α-Sn / TPSS / volume: 36.0 Å³/atom; vs experiment: volume 34.19 Å³/atom (diffraction)
Pt5Rh (Cmmm) / DFT-r2SCAN / volume: 15.0 Å³/atom
B2NP (Pmn21) / HSEsol / volume: 8.4 Å³/atom
Al3P2Sb (I-4m2), -2% biaxial strain in the (001) plane / PET-OMat-S (machine-learned potential) / volume: 23.2 Å³/atom
Bi4CaSrO8 (Cm) / MACE-MPA-0+D3(BJ) (machine-learned potential) / volume: 17.8 Å³/atom
WSO2 (Cmmm) / DFT-r2SCAN / volume: 18.3 Å³/atom
Cs2PtF4Cl2 (I4/mmm), -1% uniaxial strain along [001] / PET-MAD-S 1.6+D3(BJ) (machine-learned potential) / volume: 21.9 Å³/atom
Y2ZrP3 (I4/mmm) / DFT-r2SCAN / volume: 21.2 Å³/atom
Pd2Te (P63/mmc) / r2SCAN+rVV10 / volume: 19.2 Å³/atom
PdBaO3 (P63mc) / BLYP / volume: 16.5 Å³/atom
In2PAs (P3m1), -1.2% biaxial strain in the (0001) plane / GFN1-xTB (tight binding) / volume: 26.9 Å³/atom
PtN2 (Pa-3), under biaxial strain of +2.4% in the (001) plane / DFT-r2SCAN / volume: 9.7 Å³/atom
Zr2N (I41/amd), under biaxial strain of +3% in the (001) plane / r2SCAN+SOC / volume: 17.0 Å³/atom
Al2InN3 (Imm2), under biaxial strain of +1.2% in the (001) plane / DFT-r2SCAN / volume: 12.0 Å³/atom
PdScSi (P-6m2) / DFT-r2SCAN / volume: 16.6 Å³/atom
CdPbSSe (R3m) / DFT-r2SCAN / volume: 31.6 Å³/atom
Zn2MgSrH7F (Amm2) / DFT-PBEsol / volume: 10.9 Å³/atom
NiCuBa2O4 (C2/m), under biaxial strain of -2% in the (001) plane / DFT-PBEsol / volume: 15.1 Å³/atom
Hg2Mg3Se5 (R3m) / DFT (LDA) / volume: 26.5 Å³/atom
YPd2Al3 (P6/mmm) / DFT (LDA) / volume: 16.8 Å³/atom
GaAl3As3Bi (R3m) / DFT-PBEsol / volume: 24.8 Å³/atom
In2Sc6O (Fm-3m) / rev-vdW-DF2 / volume: 19.8 Å³/atom
Ga3AlP2Sb2 (Cmm2), +1.5% uniaxial strain along [001] / DFT-HSE06 / volume: 24.6 Å³/atom
B4P2AsSb (P-4m2), uniaxially strained by -4.5% along [001] / PET-MAD-S 1.6 (machine-learned potential) / volume: 13.3 Å³/atom